Computed values

C<sub>4</sub>H<sub>8</sub>N<sub>3</sub>O<sub>4</sub>P (P1) (P = 1.5 GPa) was studied in rVV10, where its volume equals 8.8 Å³/atom. In the lab, C4H8N3O4P (P1) at ambient pressure shows a volume of 9.61 Å³/atom (293 K, diffraction).